First-principles data

* SrLa2Nb2WO12 in C2/c: r²SCAN phonon mean free path at 50% cumulative lattice thermal conductivity at 600 K (BTE, r2SCAN) 4.3 nm, directionally averaged lattice thermal conductivity κl at 600 K for a monoisotopic composition (Peierls–Boltzmann equation, r2SCAN) 1.54 W/(m K), four-phonon contribution to the total scattering rate of heat-carrying phonons at 600 K (BTE, r2SCAN) 17.1 %
* Tl3AsS3 in R3m: r2SCAN+rVV10 mean atomic volume 26.4 A^3/atom; vs experimental value: volume = 26.41 Å³/atom (diffraction)